DFT results

r2SCAN meta-GGA predicts that the (101) surface of La2Sc4Ge3O2 (I4/mmm) (8.4 Å film) (remark: doubtful: the gap is so narrow that the bands may be crossed or inverted) has a calculated minimum direct band gap of 0.031 eV.
HSEsol predicts that the In3Al2Sb5(100) surface (Imm2) (6.8 Å film) has a calculated minimum direct band gap of 0.818 eV.
HSE06 hybrid DFT gives the (11-20) surface of Ba2NH (P-3m1) (3.9 Å film) a calculated minimum direct band gap of 1.278 eV.
HSE12 predicts that the (11-20) surface of Ga2Al2NP3 (P3m1) (3.7 Å film) has a calculated minimum direct band gap of 3.591 eV.
HSE06+D3 gives a nanosheet of Bi2Sb2S3Te3 (P2/m) (2 layers) a calculated minimum direct band gap of 0.619 eV.
TASK predicts that the FrLiHgSe2(100) surface (I-4m2) (4.4 Å film) has a calculated minimum direct band gap of 2.546 eV.
HSE06 hybrid DFT predicts that a (100)-oriented film of Sr2In2O5 (about 14 Å thick (on the ordered crystal's own axes), with Ba for the outermost Sr) has a calculated minimum direct band gap of 3.126 eV.
r2SCAN+rVV10 predicts that the Pb3SSeTe(100) surface (C2/m) (19.5 Å film) has a calculated minimum direct band gap of 0.710 eV.
HISS predicts that the MgTiN2(11-20) surface (R-3m) (4.5 Å film) has a calculated minimum direct band gap of 1.629 eV.
HISS gives the (11-20) surface of B4PAsSb2 (R3m) (7.0 Å film) a calculated minimum direct band gap of 1.736 eV.
HSE06 hybrid DFT predicts that BaCdOS (P6_3mc) has a calculated minimum direct band gap of 3.043 eV.
r2SCAN+rVV10 gives the (010) surface of BaBi2O6 (Fddd) (8.1 Å film) a calculated minimum direct band gap of 1.757 eV. Measurements on bulk BaBi2O6 (P-31m) find a band gap of 2.6 eV (powder, 295 K, diffuse reflectance).
sX-LDA gives the Sr2HgAsSb(100) surface (Cmc2_1) (4.6 Å film) a calculated minimum direct band gap of 0.409 eV.
r2SCAN meta-GGA predicts that the (100) surface of YBiSe (P4/nmm) (8.4 Å film) has a calculated minimum direct band gap of 0.982 eV.
HISS gives the ScBiO4(001) surface (P2/c) (10.6 Å film) a calculated minimum direct band gap of 2.974 eV.
HSE06+D3 predicts that a nanosheet of InSe2 (C2/m) (1 layer) has a calculated minimum direct band gap of 1.703 eV.
HSEsol predicts that the Y2ScN3(11-20) surface (P-3m1) (5.0 Å film) has a calculated minimum direct band gap of 0.769 eV.
sX-LDA gives the Na2ZrTeO6(11-20) surface (R-3) (5.5 Å film) a calculated minimum direct band gap of 4.050 eV.
LAK gives Ca2PF (Pmmn) a calculated minimum direct band gap of 1.738 eV.
HISS predicts that a sheet of LaI3 (Cmcm) (3 layers) has a calculated minimum direct band gap of 3.068 eV.
HSE06 hybrid DFT gives a (10-10)-oriented film of Na3Sr3Sb2Bi (about 14 Å thick (on the ordered crystal's own axes), with Ca for the outermost Sr) a calculated minimum direct band gap of 1.016 eV.
DFT-LDA predicts that the CaTl2Br4(100) surface (C2/m) (12.2 Å film) has a calculated minimum direct band gap of 3.448 eV.
HISS+SOC predicts that the RbNa4I5(110) surface (C2/m) (8.8 Å film) has a calculated minimum direct band gap of 4.492 eV.
r2SCAN meta-GGA predicts that the (11-20) surface of BaSbAsO6 (P312) (7.7 Å film) has a calculated minimum direct band gap of 2.990 eV.